Calculated properties

Calculations on Si: the Si(001) surface with 1 N and 1 H added, and 3 Si removed, structure 71dc56 with our DFT code (PBEsol) yield an energy from the start of -1.37 eV. With DFT (r2SCAN), we obtain for the (10-10) surface of W2CO2 (space group P-6m2) (remark: perhaps lowered by a distortion) a surface energy of 3.0 J/m². Calculations on Li2IrZn (space group F-43m, No. 216) with DFT (r2SCAN) yield a density of 8.62 g/cm³, a cohesive energy of 3.15 eV/atom and a states at Fermi level of 0.28 per eV per atom. With DFT (r2SCAN), we obtain for BaZnO2 (space group P3121) a magnetic moment of 0.0 μB per atom. With DFT (r2SCAN), we obtain for Tm5Pd2Tl (space group I4/mcm, No. 140) a formation energy of -0.7 eV per atom. With DFT (r2SCAN), we obtain for Hf3In2N2 (space group R-3m, No. 166) a calculated band gap of 0.0 eV. Calculations on MAB phase Mo2AlB2 with DFT (r2SCAN) yield a density of 7.23 g/cm³, an energy above competing phases of 23 meV/atom, a cohesive energy of 5.91 eV/atom and a states at Fermi level of 0.37 per eV per atom. With PET-MAD corrected by r²SCAN+rVV10, by classical dynamics, we obtain for KCuSc2Te4 (space group P2/m, No. 10) (element: Cu, temperature: 600, vacancies: 0) (remark: the mean slope of a curved Arrhenius plot) an activation energy of Cu's diffusion in the perfect crystal, in dynamics under a potential corrected by DFT of 0.23 eV. Calculations on lithium zinc germanate (space group I-4, No. 82) with r²SCAN+rVV10 yield a calculated band gap of 3.7 eV. With the study of a defect (r²SCAN+rVV10, against HSE06's band edges, with one trapped carrier's self-interaction removed), we obtain for Sb_{Te} in KPrTe2 (space group R-3m, No. 166) a defect's formation energy in mid-gap, under the growth that favours it of 0.94 eV. Calculations on TaO(AsO4) (space group P212121, No. 19) with DFT (r2SCAN) yield a formation energy of -2.2 eV per atom. Experimentally, NdSF (P4/nmm) has a volume of 17.76 Å³/atom (diffraction). With DFT (r2SCAN), we obtain for NdSF (space group P4/nmm, No. 129) a volume of 18 Å³ per atom. With r²SCAN+U, we obtain for CeBi2O4S (space group P4/mmm, No. 123) a volume of 16 Å³ per atom. Calculations on LuMgIn (10-10) (space group P-62m, No. 189) with DFT-PBE yield a surface energy of 1.1 J/m². With DFT (r2SCAN), we obtain for Y2Ni2In (space group Cmmm, No. 65) a magnetic moment of 0.0 μB per atom. Calculations on BaRu2Ge2 (space group I4/mmm, No. 139) with DFT (r2SCAN) yield a calculated band gap of 0.0 eV. Calculations on CoB3S3 (space group Cmc21, No. 36) with DFT-PBEsol yield a density of 4.06 g/cm³. Calculations on CuTaTe2 (space group P21/m, No. 11) with r²SCAN+rVV10 yield a formation energy of -0.2 eV per atom. With hybrid DFT (HSE06), we obtain for K3Na2AlO4 (space group P1) a calculated band gap of 4.0 eV. With VASP (RPBE), we obtain for Ir(111) with a surface layer of Pt3Sn (T = 110 °C, strain = +1.5%) a lowest exchange energy with the second layer of 0.71 eV, a M-CO stretch of atop CO of 474 cm⁻¹ and a C-O stretch of atop CO of 2070 cm⁻¹. Calculations on the Ti–GaAs(110) junction with 3 ML of MgS inserted at the interface with DFT-PBEsol yield a log10 of the density of mid-gap states of 12.55 per eV and cm², a work of separation of 1.36 J/m² and a pinning slope S of 0.44. Calculations on CuGaS2–CuInS2 mixed crystal with 38% CuInS2 and Zn impurities at a density of 10^20.7 cm⁻³ (growth conditions: 950 °C, anion share 1, copper share 1) with VASP (PBEsol with hybrid band edges) yield a log10 of the holes per cm³ of 17.31, a log10 of the solubility per cm³ of 21.28 and a supersaturation of -0.147 eV. With DFT (r2SCAN), we obtain for RbHo3Al10C10 (space group P63/mmc) (remark: 4f moments left out) a magnetic moment of 0.0 μB per atom. Calculations on LaGeSbO6 (space group P312, No. 149) with r²SCAN+rVV10 yield a magnetic moment of 0.0 μB per atom. Calculations on BaCu2S2 (space group P42/m, No. 84) with DFT (r2SCAN) yield a density of 4.38 g/cm³ and a cohesive energy of 4.23 eV/atom. Calculations on CoNi3B4 (211) (space group Amm2, No. 38) with PET-MAD (on structures that it relaxed, not DFT) yield a barrier to splitting gaseous H2O by a learned potential, which relaxed the structures of 0.30 eV and a barrier to splitting adsorbed H2O by a learned potential, which relaxed the structures of 0.79 eV. With VASP (PBEsol), we obtain for NbW (B2) at W richness 0 a mean surface energy of 2.32 J/m², a spread of the work function of 170 meV and a mean surface stress of 2.60 N/m. With HSE06+D3, we obtain for Cd2Ga2S5 (space group C2, No. 5) a calculated least direct gap of 2.97 eV, a density of 4.31 g/cm³ and an energy above competing phases of 20 meV/atom. With r²SCAN+rVV10, we obtain for NaCaP (111) (space group F-43m, No. 216) (remark: may be polar) a surface energy of 0.7 J/m². Calculations on SiO2: α-quartz with 1 O and 1 H added, in charge state +1, structure f11fc7 with our DFT code (PBEsol) yield an energy from the start of -0.10 eV. Calculations on Sb_{Te} in KYTe2 (space group R-3m, No. 166) with the study of a defect (r²SCAN+rVV10, against HSE06's band edges, with one trapped carrier's self-interaction removed) yield a defect's formation energy in mid-gap, under the growth that favours it of 0.70 eV. Calculations on CsCl-type TiRu (110) with PET-MAD, on structures that it relaxed and DFT didn't (remark: on (110), nearest to Ru and Ti) yield a barrier to splitting adsorbed N2 by a learned potential, which relaxed the structures of 1.34 eV, a transition-state energy for splitting N2 by a learned potential, which relaxed the structures of -0.18 eV and an energy of N2's fragments side by side by a learned potential, which relaxed the structures of -1.43 eV.